{"compound": "HfGeAs", "space_group": "P4/nmm", "method": "r²SCAN", "cell volume per atom [Å³/atom]": 18.4}
{"compound": "γ-Mg₂GeO₄", "method": "HSE06", "cell volume per atom [Å³/atom]": 10.0, "observed": "volume = 10.01 Å³/atom (diffraction)"}
{"compound": "cotunnite-type SnCl₂", "method": "r2SCAN+rVV10", "cell volume per atom [Å³/atom]": 26.2, "observed": "volume = 26.49 Å³/atom (diffraction)"}
{"compound": "Zr₂PTe", "space_group": "P6₃/mmc", "system": "NM calculation", "method": "r²SCAN", "cell volume per atom [Å³/atom]": 22.1}
{"compound": "gold thallium lead antimonide (Au₄TlPbSb₂)", "space_group": "Pm", "method": "r²SCAN", "cell volume per atom [Å³/atom]": 26.0}
{"compound": "lithium neodymium titanium oxide (LiNdTi₂O₆)", "space_group": "Pmc2₁", "method": "PBEsol", "cell volume per atom [Å³/atom]": 11.1}
{"compound": "rhenium beryllium silicide (ReBe₄Si)", "space_group": "F4̄3m", "method": "r²SCAN", "cell volume per atom [Å³/atom]": 9.3}
{"compound": "rubidium potassium indium fluoride (Rb₂KInF₆)", "space_group": "Fm3̄m", "method": "HSE06", "cell volume per atom [Å³/atom]": 19.5, "observed": "volume = 18.78 Å³/atom (298 K, diffraction)"}
{"compound": "nickel aluminum silicide (NiAlSi₂)", "space_group": "P3m1", "method": "r²SCAN", "cell volume per atom [Å³/atom]": 15.4}
{"compound": "In₃SbTe₂", "space_group": "Immm", "method": "r2SCAN+rVV10", "cell volume per atom [Å³/atom]": 28.8}
{"compound": "intermetallic La₂DyAl", "space_group": "I4/mmm", "system": "NM calculation", "method": "r²SCAN", "cell volume per atom [Å³/atom]": 29.5}
{"compound": "Li2HgAl", "space_group": "P4/mmm", "method": "r²SCAN", "cell volume per atom [Å³/atom]": 16.3}
{"compound": "intermetallic Zr₃Tc₂Zn", "space_group": "P3̄m1", "method": "PBE", "cell volume per atom [Å³/atom]": 18.0}
{"compound": "BaCuAg", "space_group": "Pmma", "method": "r²SCAN", "cell volume per atom [Å³/atom]": 27.3}
{"compound": "lithium platinum antimonide (LiPtSb)", "space_group": "P6₃mc", "method": "r²SCAN", "cell volume per atom [Å³/atom]": 18.5}
{"compound": "intermetallic VMo₂Re", "space_group": "F4̄3m", "method": "r²SCAN", "cell volume per atom [Å³/atom]": 14.8}